[PET-OMat-S (machine-learned potential)] GaAlN2 in R3m: compression modulus = 180 GPa
[r2SCAN meta-GGA] CoCl2 (cobalt dichloride), sheet, uniaxial strain of -1.5% parallel to the shortest primitive vector (remark: without LO-TO splitting): ω_max(Γ) = 270 cm^-1
[TPSS] Zr2Al in I4/mcm, +1.6% biaxial strain parallel to (001): calculated E_g = 0.00 eV; vs experiment: unstrained Zr2Al (phase not stated): band gap 0 eV (metallic, no gap)
[PET-OMat-S (machine-learned potential)] AuNi3 in R-3m: lowest q = 0 optical phonon frequency ν_opt (minus sign if imaginary) = 63.66 cm^-1
[PW91] m-zirconium oxide: calculated smallest direct gap = 3.705 eV; vs experiment: smallest direct gap 5.3 eV (monoclinic, electron energy loss spectroscopy)
[B3LYP] ZnAl2SnO6 in P-3m1, (0001)-plane biaxial strain: +2%, cell clamped out of plane: calculated E_g = 0.33 eV
[MACE-MPA-0 (machine-learned potential)] rutile magnesium difluoride in P42/mnm: C44 = 54.83 GPa; vs experiment: C44 56.5 GPa (single crystal)
[DFT-LDA] 1T-ZrTe2 in P-3m1: compression modulus = 35 GPa
[GGA-PBEsol] B4AsSb3 in Cm, 0.5 GPa (remark: doubtful): effective mass of electrons = 0.30 m0
[GGA-PBE] SmMo2Co10 in Immm: lattice constant a = 4.679 Å, lattice parameter b = 8.448 Å, length of lattice vector c = 8.462 Å
[DFT-LDA] HfMoS4 in P-6m2: lowest q = 0 optical phonon frequency ν_opt (minus sign if imaginary) = 27.15 cm^-1
[r2SCAN meta-GGA] h-tungstic oxide in P6/mmm: Θ_D (elastic) = 582.6 K; vs experiment: WO3 (phase not stated): Debye temperature 380 K (1 to 55 K, calorimetric, heat capacity)
[MACE-MPA-0 (machine-learned potential)] Li4OS in P-43m: lowest q = 0 optical phonon frequency ν_opt (minus sign if imaginary) = 117.2 cm^-1
[GW (G₀W₀@PBE)] Ga4Se3S in P3m1: calculated E_g = 1.92 eV
[r2SCAN meta-GGA] InTiO3 in Pm-3m: mean atomic volume = 11.7 Å^3/atom
[r2SCAN meta-GGA] InGaAsSb in P2221: E_f = -0.28 eV atom⁻¹
[GGA-PBE] Ta2Se5 in Cmmm: E_f = -0.39 eV atom⁻¹
[PET-MAD-S 1.6 (machine-learned potential)] WReO6 in P4/mmm, 6 GPa: mean atomic volume = 13.1 Å^3/atom
[GLLB-SC] tetragonal BaO2 in I4/mmm, -1% uniaxial strain along [100]: effective mass of electrons = 0.56 m0
[GGA-PBEsol] IrRh2Al3 in C2/m, -2.4% biaxial strain parallel to (001): average in-plane stress (tensile positive) = -11.81 GPa
[GGA-PBEsol] CdHgZnS3 in Imm2: ρ_calc = 5.702 g/cc, mean distance to the closest neighbouring atom = 2.435 Å, lattice constant a = 4.000 Å, lattice parameter b = 4.005 Å, length of lattice vector c = 17.25 Å, mean distance between the sulfur site and the 4 closest atoms = 2.467 Å
[PW91] MgCu2-type SrAl2 in Fd-3m: lowest q = 0 optical phonon frequency ν_opt (minus sign if imaginary) = 127.8 cm^-1
[SevenNet-0 (machine-learned potential)] MgZnO2 in Pmn21: mean atomic volume = 12.3 Å^3/atom
[PET-OMat-S (machine-learned potential)] Sc3In2AlN6 in C2/m: mean atomic volume = 11.6 Å^3/atom
[MACE-MPA-0 (machine-learned potential)] In4GaAsSb4 in Cm: lowest q = 0 optical phonon frequency ν_opt (minus sign if imaginary) = 41.05 cm^-1
[PET-OMAD-S (machine-learned potential)] Ag2Cu3InSn2 in Pm, -1% biaxial strain parallel to (100): energy relative to the unstrained structure = 0.972 meV atom⁻¹, average in-plane stress (tensile positive) = -0.823 GPa
[PW91] A15 Ti3Ir in Pm-3n, -3% biaxial strain parallel to (111): DOS near E_F (about ±0.2 eV) = 1.221 states/eV per atom
[HSE06@PBE] Ga3P2As in Imm2, uniaxially strained by -2.4% along [001]: calculated E_g = 1.85 eV
[GGA-PBEsol] Ca3SiSe in Imma, -1% biaxial strain parallel to (001): mean atomic volume = 29.6 Å^3/atom
[rigid-ion Morse (force field)] rutile germanium oxide, +2% biaxial strain parallel to (100): mean atomic volume = 9.6 Å^3/atom; vs experiment: unstrained GeO2 (P42/mnm): volume 9.23 Å³/atom (diffraction)
[rVV10] orthorhombic germanium(II) sulfide in Pnma: ρ_calc = 3.912 g/cc, mean distance to the closest neighbouring atom = 2.486 Å, lattice constant a = 10.81 Å, lattice parameter b = 3.724 Å, length of lattice vector c = 4.417 Å, closest interatomic contact involving germanium = 2.486 Å; vs experiment: density 4.2 g/cm³ (orthorhombic, B16 type), a = 10.481, b = 3.646, c = 4.299 Å (diffraction, on the paper's own axes)
[DFT-LDA] MgGeO2 in Cmc21, +1.5% uniaxial strain along [010], other dimensions held: calculated E_g = 1.69 eV